{"compound": "sodium aluminum selenide NaAlSe2", "space_group": "I4/mcm", "method": "HSE06", "calculated VBM–CBM gap [eV]": 3.22}
{"compound": "bimetallic Rh/Ir(111) surface subjected to −2% strain at a temperature of 180 °C", "method": "RPBE harmonic vibrations", "vibrational frequency of the C–O stretch of CO on the atop site [1/cm]": 2027}
{"compound": "PbFCl-type zirconium oxide sulfide", "method": "r²SCAN", "mean specific surface energy of the Wulff polyhedron [J m-2]": 0.74, "percentage of total facet area from the dominant form in the equilibrium morphology [%]": 50, "flatness of the Wulff construction": 2, "elongation ratio of the Wulff shape": 1, "particle sphericity from the Wulff construction": 0.80, "energy of formation of a 5 nm nanocrystal [eV per atom]": -2.672}
{"compound": "lithium calcium tantalum oxide Li2Ca2Ta3O10", "space_group": "I4/mmm", "method": "r²SCAN", "calculated VBM–CBM gap [eV]": 0.00}
{"compound": "barium lanthanum copper oxide BaLaCuO4", "space_group": "P4/nmm", "method": "r²SCAN", "maximum magnetic moment on an individual atom [Bohr magnetons]": 0.71, "net magnetization [T]": 0.00, "absolute spin polarisation at the Fermi level [%]": 0.0, "lowest energy among non-FM spin configurations, referenced to FM [meV per magnetic atom]": -45}
{"compound": "barium calcium telluride BaCa4Te5", "space_group": "I4/m", "method": "r2SCAN+rVV10", "volume [Å³/atom]": 34.3}
{"compound": "KCl·H2O", "space_group": "Pmma", "method": "HSE06", "calculated min. direct gap [eV]": 6.52}
{"compound": "pyrite-type magnesium dioxide", "method": "r²SCAN", "net magnetic moment μ [μ_B/atom]": 0.00}
{"compound": "Hf-Pd-Au compound Hf2Pd5Au", "space_group": "P4/mmm", "method": "r²SCAN", "volume [Å³/atom]": 16.2}
{"compound": "BiI2O6Cl", "space_group": "C2", "method": "r²SCAN", "electron density-of-states effective mass [m0]": 5.01, "smallest principal value of the conduction-band effective mass tensor [m0]": 0.71, "heaviest principal electron mass [m0]": 2.01, "splitting between the lowest and next conduction bands at the conduction band minimum [eV]": 0.76, "DOS effective mass m_d* for holes [m0]": 1.04, "hole effective mass in the lightest direction [m0]": 0.86}
{"compound": "GaN: the GaN(10−10) surface with 2 N and 4 H added, structure a13884", "method": "PBEsol", "E_rel (start = 0) [eV]": -0.83}
{"compound": "CrCl2", "space_group": "C2/m", "method": "HSE06+D3", "maximum magnetic moment on an individual atom [Bohr magnetons]": 3.43, "net magnetization [T]": 0.00, "lowest energy among non-FM spin configurations, referenced to FM [meV per magnetic atom]": -22, "lab value": "CrCl2 (distorted rutile, Pnnm): ordered moment 3.86 μB (for Cr)"}
{"compound": "Al2O3: α-Al2O3 with 1 C and 1 N added, and 1 Al and 2 O removed, structure bc6945", "method": "r²SCAN", "E_rel (start = 0) [eV]": -1.62}
{"compound": "barium indium oxide BaIn2O4", "space_group": "Pnma", "method": "HSE06", "calculated VBM–CBM gap [eV]": 3.42, "lab value": "BaIn2O4 (monoclinic, P21/c): band gap 2.8 eV (powder, diffuse reflectance)"}
{"compound": "platinum gold antimonide Pt6AuSb", "space_group": "Fm-3m", "method": "r2SCAN+rVV10", "calculated VBM–CBM gap [eV]": 0.00}
{"compound": "LiLuO2", "space_group": "I41/amd", "method": "r²SCAN", "volume [Å³/atom]": 11.9}
{"compound": "Sr-Y-Ga compound SrYGa2", "space_group": "Pmmn", "method": "PBE", "net magnetic moment μ [μ_B/atom]": 0.00}
{"compound": "thallium vanadium sulfide TlV6S8", "space_group": "P-3", "method": "LDA", "net magnetic moment μ [μ_B/atom]": 0.00}
{"compound": "Ca2H3Br", "space_group": "P6_3/mmc", "method": "r²SCAN", "calculated density [g cm⁻³]": 3.01, "crystal binding energy relative to isolated atoms [eV per atom]": 3.17}
{"compound": "Si, doped with 10^20 cm⁻³ Ga, grown at 1200 °C", "method": "r2SCAN", "remark": "in holes, at the solubility limit", "base-10 logarithm of the doping limit per cm³": 20.51}
{"compound": "Fe2AsS3", "space_group": "P21", "method": "r²SCAN", "enthalpy of formation [eV per atom]": -0.37}
{"compound": "cesium calcium aluminum germanide CsCaAl6Ge2", "space_group": "P4/mmm", "method": "PBE", "enthalpy of formation [eV per atom]": -0.18}
{"compound": "B2 RhAl", "space_group": "Pm-3m", "method": "PBE", "net magnetic moment μ [μ_B/atom]": 0.00}
{"compound": "Pd-Ti-Al compound Pd2TiAl", "space_group": "P6_3/mmc", "method": "r²SCAN", "net magnetic moment μ [μ_B/atom]": 0.00}